Simulation summary

When HfMoSn2S8 (C2/m, #12) (at p = 0.5 GPa) is calculated with r²SCAN+SOC, the volume per atom is 22.8 Å^3/atom. When LiBaZnF6 (P312, #149) is calculated with PBEsol, the volume per atom is 14.5 Å^3/atom. When TaNbWSi6 (Fmm2, #42) is calculated with PET-MAD-S 1.6 (machine-learned potential), the polycrystalline shear modulus in the Voigt-Reuss-Hill approximation is 149.6 GPa, the Young's modulus (Voigt–Reuss–Hill average) is 346.2 GPa, the Poisson's ratio ν_H in the Hill approximation is 0.158, the isotropic aggregate V_P is 6.686 km s⁻¹, the transverse sound velocity v_t of the polycrystalline aggregate is 4.263 km s⁻¹ and the Debye temperature from elastic wave velocities is 578.2 K. Experiment gives AlN (P63mc) a volume of 10.43 Å³/atom (diffraction). We ran BEEF-vdW on wurtzite aluminum nitride and found that its volume per atom is 10.6 Å^3/atom. When Y2Sc3In2N7 (R3m, #160) (under biaxial strain of -4.5% in the (0001) plane, other dimensions fixed) is calculated with PET-OMat-S (machine-learned potential), the lowest optical phonon frequency at Γ (imaginary shown as negative) is 68.51 cm^-1. In the lab, unstrained Mg2SiO4 (forsterite, olivine, Pnma) shows a band gap of 8.8 eV (approximate). When spinel magnesium orthosilicate (biaxially strained by -1.2% in the (001) plane) is calculated with optPBE-vdW, the calculated min. direct gap is 5.113 eV. We ran PBEsol+D3(BJ) on ordered Ga0.5Al0.5P (P-4m2, #115) (at p = 1.5 GPa) and found that its volume per atom is 19.8 Å^3/atom. We ran PBEsol on TiPtGe (P63/mmc, #194) (remark: doubtful) and found that its density of states N(E) averaged over approximately E_F ± 0.2 eV is 0.698 states/eV per atom. We ran WC on KSnS3 (P-1, #2) (under biaxial strain of -4.5% in the (001) plane, other dimensions fixed) and found that its calculated min. direct gap is 1.303 eV. We ran SG4 on ilmenite-type ZnTiO3 (R-3) (+1.2% biaxial strain in the (0001) plane) (remark: without LO-TO splitting) and found that its highest-frequency Γ mode without LO–TO splitting is 669 cm^-1. We ran HSE06 on W2RuNi (Pmm2, #25) (-1% [001] uniaxial strain) and found that its lowest optical phonon frequency at Γ (imaginary shown as negative) is 36.59 cm^-1. When Ni4Se3O (I-42m, #121) is calculated with PET-MAD-S 1.6 (machine-learned potential), the volume per atom is 15.5 Å^3/atom. When La4CuIn3 (Pmm2, #25) (-1% [010] uniaxial strain) is calculated with PBEsol (remark: without LO-TO splitting), the highest-frequency Γ mode without LO–TO splitting is 168 cm^-1. When SnPbGe3Si3 (Pm, #6) (under biaxial strain of +1.6% in the (001) plane, other dimensions fixed) is calculated with HSE06, the calculated min. direct gap is 0.175 eV. When Hf3Rh (Fm-3m, #225) (at the lattice parameters of Nb3Rh) is calculated with HISS, the density of states N(E) averaged over approximately E_F ± 0.2 eV is 0.865 states/eV per atom and the Fermi-surface average of v_F is 5.186 10⁵ m/s. When manganese monogermanide (P213, #198) is calculated with HSE06 (remark: doubtful), the lowest optical phonon frequency at Γ (imaginary shown as negative) is 45.49 cm^-1.